Computed values

We ran DFT (PBEsol) on MgCdZn2O4 [P-42m] and found that its E_f is -1.62 eV per atom.

When CdPbSeTe [P3m1, no. 156] is calculated with DFT (r2SCAN), the E_f is -0.49 eV per atom.

We ran DFT (r2SCAN) on Sc3Si2 [P4/mbm] and found that its E_f is -0.79 eV per atom.

We ran BLYP on TiMo₂Ni₉ intermetallic [Fmmm, no. 69] (remark: doubtful: it includes the strain energy of another functional's geometry) and found that its E_f is -0.17 eV per atom.

When the yttrium cobalt phosphide YCoP₂ [I4̄m2, no. 119] is calculated with DFT (LDA), the E_f is -1.13 eV per atom.

When the platinum silicide Pt₂Si₃ [P6₃/mmc, no. 194] is calculated with hybrid DFT (HSE06), the E_f is -0.61 eV per atom.

We ran OFR2 on Ti₂Au intermetallic [I4/mmm, no. 139] and found that its E_f is -0.36 eV per atom.

In the lab, MgBr2 (P-3m1) shows a formation enthalpy of -524.2 kJ/mol (powder, 298 K, solution calorimetry). When MgBr2 [R-3m] is calculated with RPA@r²SCAN, the E_f is -1.88 eV per atom.

We ran MS-B86bl on CdPbBi₂ intermetallic [I4̄2d, no. 122] and found that its E_f is 0.12 eV per atom.

When AcBr₂I [Cmcm, no. 63] is calculated with DFT (PBEsol), the E_f is -2.11 eV per atom.

When HfAu₂Al intermetallic [Fm3̄m, no. 225] is calculated with RPA@r²SCAN, the E_f is -0.47 eV per atom.

We ran LAK on Ag₂In₂Se₃S [Pm, no. 6] (remark: doubtful: it includes the strain energy of another functional's geometry) and found that its E_f is -0.56 eV per atom.

We ran r²SCAN+rVV10 on the hafnium gallium carbide Hf₂GaC [R3̄m, no. 166] and found that its E_f is -0.86 eV per atom.

When CrRh₂ intermetallic [Immm, no. 71] is calculated with MACE-MPA-0 (machine-learned potential) (remark: not the ground state), the E_f is -0.05 eV per atom.

We ran DFT (r2SCAN) on Ga₂AlPAs₂ [P3m1, no. 156] and found that its E_f is -0.54 eV per atom.

When Ga2Al2N3As [Cmm2] is calculated with DFT (r2SCAN), the E_f is -0.64 eV per atom.

When Ta₃TiRh₂ intermetallic [P4mm, no. 99] is calculated with hybrid DFT (HSE06), the E_f is -0.47 eV per atom.

We ran hybrid DFT (HSE06) on MnGa2O4 [I-4] and found that its E_f is -1.90 eV per atom.

We ran hybrid DFT (HSE06) on the nickel tin antimonide Ni₅SnSb [P4/mmm, no. 123] and found that its E_f is -0.17 eV per atom.

We ran hybrid DFT (HSE06) on BaCaPtAl intermetallic [R3m, no. 160] (remark: doubtful: it includes the strain energy of another functional's geometry) and found that its E_f is -0.68 eV per atom.

When KRbCdSnCl₆ [R3, no. 146] is calculated with vdW-DF3-opt2, the E_f is -1.60 eV per atom.

When the yttrium palladium oxide Y₂Pd₂O₅ [P4₂/m, no. 84] is calculated with SevenNet-0 (machine-learned potential), the E_f is -2.19 eV per atom.

When Rb₂K₂AuICl₂ [P2/m, no. 10] is calculated with rev-vdW-DF2, the E_f is -1.55 eV per atom.

We ran hybrid DFT (HSE06) on BeAlSiP₃ [Cc, no. 9] (remark: doubtful: it includes the strain energy of another functional's geometry) and found that its E_f is -0.52 eV per atom.

We ran DFT (LDA) on LaBiRuAlO₆ [R3, no. 146] (remark: doubtful: it includes the strain energy of another functional's geometry) and found that its E_f is -2.49 eV per atom.

We ran DFT (LDA) on Fe2AlSi [P4/mmm] and found that its E_f is -0.64 eV per atom.

We ran mBEEF on Cu2HgO3 [R-3m] (remark: doubtful: it includes the strain energy of another functional's geometry) and found that its E_f is -0.44 eV per atom.

When the barium osmium bismuth oxide Ba₂OsBiO₆ [R3̄, no. 148] is calculated with vdW-DF2 (remark: not the ground state), the E_f is -2.22 eV per atom.

We ran DFT (r2SCAN) on SrMgGa₄ intermetallic [P6̄m2, no. 187] and found that its E_f is -0.38 eV per atom.

When Sc8Si5C [I-4] is calculated with optB88-vdW (remark: doubtful: it includes the strain energy of another functional's geometry), the E_f is -0.69 eV per atom.

We ran vdW-DF-cx on K₂YO₆Cl [Fm3̄m, no. 225] and found that its E_f is -1.31 eV per atom.

When double perovskite Ba2ScTaO6 [Fm-3m] is calculated with MACE-MPA-0 (machine-learned potential), the E_f is -3.34 eV per atom.